DFT results

- tungsten hemiboride (I4/mcm, No. 140), uniaxial strain ∥ [100]: +4.5%: r2SCAN unit-cell parameter c 4.687 angstrom, mass per unit volume 16.76 g/cc, mean nearest-neighbour distance 2.373 angstrom, minimum first-shell distance around W 2.387 angstrom, d<sub>max</sub> from W to its first coordination shell 3.075 angstrom, average Poisson strain -1.234 %; vs measured: unstrained W2B (I4/mcm): a = 5.564, c = 4.74 Å (tabulated value quoted from Samsonov et al.); unstrained W2B (tetragonal, I4/mcm): density 17.09 g/cm³ (theoretical (X-ray) density)
- wurtzite magnesium selenide, (10-10) biaxial strain, ε = -1.5%: HSE06 unit-cell parameter c 6.711 angstrom, mass per unit volume 3.300 g/cc, mean nearest-neighbour distance 2.563 angstrom, minimum first-shell distance around Mg 2.563 angstrom, d<sub>max</sub> from Mg to its first coordination shell 2.572 angstrom, perpendicular strain ε<sub>⊥</sub> along the (10-10) normal 1.543 %; vs measured: unstrained MgSe (hexagonal, P63mc): a = 4.145, c = 6.723 Å; unstrained MgSe (phase not stated): density 4.21 g/cm³
- ordered Ba<sub>0.5</sub>Ca<sub>0.5</sub>O<sub>2</sub> (C2/m, No. 12): r2SCAN (remark: doubtful: two programs disagree under PBEsol) unit-cell parameter c 5.639 angstrom
- copper monoxide (P3m1, No. 156): r2SCAN (remark: doubtful: two programs disagree under PBEsol) unit-cell parameter c 15.89 angstrom
- NaLuSb<sub>2</sub>O<sub>6</sub> (R3, No. 146): r2SCAN (remark: doubtful: two programs disagree under PBEsol) unit-cell parameter c 16.34 angstrom, mean distance between the antimony site and the 6 closest atoms 2.254 angstrom
- Zn<sub>4</sub>As<sub>2</sub>IBr (I-4, No. 82), (100) biaxial strain, ε = +0.8%: r2SCAN unit-cell parameter c 11.99 angstrom, mass per unit volume 4.879 g/cc, mean nearest-neighbour distance 2.481 angstrom, minimum first-shell distance around I 2.848 angstrom, d<sub>max</sub> from I to its first coordination shell 2.853 angstrom, perpendicular strain ε<sub>⊥</sub> along the (100) normal -0.996 %
- CsLi<sub>2</sub>BiBr<sub>6</sub> (R-3, No. 148), (10-10) biaxial strain, ε = +1%: r2SCAN unit-cell parameter c 26.57 angstrom, mass per unit volume 3.659 g/cc, mean nearest-neighbour distance 2.854 angstrom, minimum first-shell distance around Br 2.741 angstrom, d<sub>max</sub> from Br to its first coordination shell 2.877 angstrom, perpendicular strain ε<sub>⊥</sub> along the (10-10) normal -0.523 %
- CsAg<sub>2</sub>RhF<sub>6</sub> (R-3, No. 148), uniaxial strain ∥ [11-20]: +0.8%: r2SCAN unit-cell parameter c 14.93 angstrom, mass per unit volume 5.316 g/cc, mean nearest-neighbour distance 2.155 angstrom, minimum first-shell distance around Ag 2.334 angstrom, d<sub>max</sub> from Ag to its first coordination shell 2.622 angstrom, average Poisson strain -0.365 %
- Mn<sub>3</sub>Fe<sub>5</sub> (R32, No. 155): r2SCAN (remark: doubtful: two programs disagree under PBEsol) unit-cell parameter c 7.804 angstrom
- yttrium nickel borocarbide (I4/mmm, No. 139), (100) biaxial strain, ε = -1.2%: r2SCAN unit-cell parameter c 10.29 angstrom, mass per unit volume 6.259 g/cc, mean nearest-neighbour distance 1.843 angstrom, minimum first-shell distance around Y 2.488 angstrom, d<sub>max</sub> from Y to its first coordination shell 2.488 angstrom, perpendicular strain ε<sub>⊥</sub> along the (100) normal 1.195 %; vs measured: unstrained YNi2B2C (I4/mmm): c = 10.566 Å (298 K)
- Ti4NbCu3 (P4/mmm): PBEsol (remark: doubtful) unit-cell parameter c 12.13 angstrom
- rhombohedral perovskite LaCuO<sub>3</sub>, uniaxial strain ∥ [11-20]: +1.2%: r2SCAN (remark: doubtful: two programs disagree under PBEsol) unit-cell parameter c 13.22 angstrom, d<sub>max</sub> from La to its first coordination shell 2.873 angstrom; vs measured: unstrained LaCuO3 (trigonal, R-3c): a = 5.499, c = 13.217 Å
- β-cuprous iodide (P-3m1, No. 164): HSE06+D3 (remark: doubtful: two programs disagree under rVV10) unit-cell parameter c 7.376 angstrom
- MgO (P63mc): r2SCAN (remark: doubtful: two programs disagree under PBEsol) unit-cell parameter c 26.22 angstrom
- Y<sub>6</sub>MoO<sub>12</sub> (R-3, No. 148), uniaxial strain ∥ [11-20]: +1.5%: r2SCAN unit-cell parameter c 9.299 angstrom, mass per unit volume 5.299 g/cc, mean nearest-neighbour distance 2.096 angstrom, minimum first-shell distance around O 1.927 angstrom, d<sub>max</sub> from O to its first coordination shell 2.290 angstrom, average Poisson strain -0.464 %
- Zn<sub>3</sub>WN<sub>4</sub> (I-42m, No. 121), (100) biaxial strain, ε = -3%: r2SCAN unit-cell parameter c 8.855 angstrom, mass per unit volume 7.621 g/cc, mean nearest-neighbour distance 1.926 angstrom, minimum first-shell distance around N 1.872 angstrom, d<sub>max</sub> from N to its first coordination shell 2.033 angstrom, perpendicular strain ε<sub>⊥</sub> along the (100) normal 3.485 %
- barium hexafluoronickelate(IV) (R-3m, No. 166), uniaxial strain ∥ [1-100]: +2%: r2SCAN unit-cell parameter c 6.948 angstrom, mass per unit volume 4.734 g/cc, mean nearest-neighbour distance 1.904 angstrom, minimum first-shell distance around F 1.777 angstrom, d<sub>max</sub> from F to its first coordination shell 1.778 angstrom, average Poisson strain -0.521 %
- wurtzite gallium monophosphide (P6<sub>3</sub>mc, No. 186), (10-10) biaxial strain, ε = -0.75%: r2SCAN unit-cell parameter c 6.289 angstrom, mass per unit volume 4.174 g/cc, mean nearest-neighbour distance 2.349 angstrom, minimum first-shell distance around Ga 2.349 angstrom, d<sub>max</sub> from Ga to its first coordination shell 2.355 angstrom, perpendicular strain ε<sub>⊥</sub> along the (10-10) normal 0.393 %; vs measured: GaP (P63mc): a = 3.839, c = 6.34 Å (nanostructure, powder X-ray diffraction); unstrained GaP (zincblende, F-43m): density 4.13 g/cm³ (300 K)
- TiSiC<sub>2</sub> (P6<sub>3</sub>mc, No. 186), (10-10) biaxial strain, ε = -3%: r2SCAN unit-cell parameter c 10.06 angstrom, mass per unit volume 3.692 g/cc, mean nearest-neighbour distance 1.887 angstrom, minimum first-shell distance around Si 1.846 angstrom, d<sub>max</sub> from Si to its first coordination shell 1.951 angstrom, perpendicular strain ε<sub>⊥</sub> along the (10-10) normal 2.164 %
- Al<sub>2</sub>TaC<sub>3</sub> (P-3m1, No. 164), (10-10) biaxial strain, ε = +2%: PBEsol unit-cell parameter c 7.646 angstrom, mass per unit volume 7.176 g/cc, mean nearest-neighbour distance 2.156 angstrom, minimum first-shell distance around Al 2.143 angstrom, d<sub>max</sub> from Al to its first coordination shell 2.235 angstrom, perpendicular strain ε<sub>⊥</sub> along the (10-10) normal -1.269 %
- NiZrF<sub>6</sub> (R-3, No. 148): PBEsol (remark: doubtful) unit-cell parameter c 13.80 angstrom
- ordered Ge<sub>0.7</sub>Si<sub>0.3</sub> (R3m, No. 160), (11-20) biaxial strain, ε = +2.4%: r2SCAN unit-cell parameter c 49.60 angstrom, mass per unit volume 4.321 g/cc, mean nearest-neighbour distance 2.432 angstrom, minimum first-shell distance around Ge 2.432 angstrom, d<sub>max</sub> from Ge to its first coordination shell 2.508 angstrom, perpendicular strain ε<sub>⊥</sub> along the (11-20) normal -0.866 %
- GaAl<sub>2</sub>As<sub>2</sub>Sb (I-4m2, No. 119), uniaxial strain ∥ [100]: +0.75%: r2SCAN unit-cell parameter c 17.48 angstrom, mass per unit volume 4.365 g/cc, mean nearest-neighbour distance 2.510 angstrom, minimum first-shell distance around Al 2.483 angstrom, d<sub>max</sub> from Al to its first coordination shell 2.630 angstrom, average Poisson strain -0.179 %
- InGa<sub>2</sub>AsSb<sub>2</sub> (P3m1, No. 156), (10-10) biaxial strain, ε = -4.5%: r2SCAN unit-cell parameter c 10.19 angstrom, mass per unit volume 5.810 g/cc, mean nearest-neighbour distance 2.561 angstrom, minimum first-shell distance around Ga 2.528 angstrom, d<sub>max</sub> from Ga to its first coordination shell 2.643 angstrom, perpendicular strain ε<sub>⊥</sub> along the (10-10) normal 3.495 %